DFT results

crystal & symmetry & system & experiment & method & remark & result \\
\hline
α-RuP4 & P21/c & electrons & - & HSE06+SOC & - & Seebeck coefficient at 600 K (doping 1e+18 per cm³) -725 μV/K; Seebeck coefficient at 600 K (doping 1e+19 per cm³) -527 μV/K; Seebeck coefficient at 600 K (doping 1e+20 per cm³) -331 μV/K; Seebeck coefficient at 600 K (doping 1e+21 per cm³) -148 μV/K \\
tetragonal SrFeAlO$_{4}$ & I-4 & - & - & r2SCAN+U & without LO-TO splitting & top optical phonon 788 cm⁻¹ \\
paratellurite (tellurium dioxide) & - & - & C11 = 55.8 GPa (at 303 K, by resonant ultrasound spectroscopy, on a single crystal), C12 = 51.1 GPa (303 K, resonant ultrasound spectroscopy), C13 = 24.7 GPa (single crystal, resonant ultrasound down to 10 K), C33 = 115.6 GPa (single crystal, resonant ultrasound down to 10 K), C44 = 27 GPa (paratellurite, single crystal), C66 = 65.9 GPa (tetragonal, single crystal, 298 K) & r2SCAN meta-GGA & - & elastic constant (C11) 51.8 GPa; elastic constant (C12) 47.1 GPa; elastic constant (C13) 18.3 GPa; elastic constant (C33) 89.1 GPa; elastic constant (C44) 26.4 GPa; elastic constant (C66) 60.6 GPa \\
CdBeTe2 & Pna21 & - & - & r2SCAN+rVV10 & - & mean on site force constant (Cd) 81 N/m; mean on site force constant (Be) 95 N/m; mean on site force constant (Te) 123 N/m \\
hexagonal NaNbS$_{2}$ & P6$_{3}$/mmc & - & - & r2SCAN meta-GGA & without LO-TO splitting & top optical phonon 414 cm⁻¹ \\
trigonal plutonium(III) oxysulfide & P-3m1 & - & - & r2SCAN+U and PBEsol+U & - & electronic permittivity 6.44; ionic permittivity 14.5; refractive index 2.54; birefringence 0.044; reflectance below the gap 0.189; electronic polarisability 14.1 Å³ per formula unit \\
Bi2AlSe2BrCl4 & P-1 & - & - & r2SCAN+rVV10 & without LO-TO splitting & top optical phonon 512 cm⁻¹ \\
monoclinic gallium(III) sulfide & Cc & - & - & r2SCAN meta-GGA & signs depend on the cell's orientation & piezoelectric strain coefficient (d11) -3.3 pC/N; piezoelectric strain coefficient (d12) 2.6 pC/N; piezoelectric strain coefficient (d13) 0.8 pC/N; piezoelectric strain coefficient (d15) -0.9 pC/N; piezoelectric strain coefficient (d24) 3.6 pC/N; piezoelectric strain coefficient (d26) 3.9 pC/N \\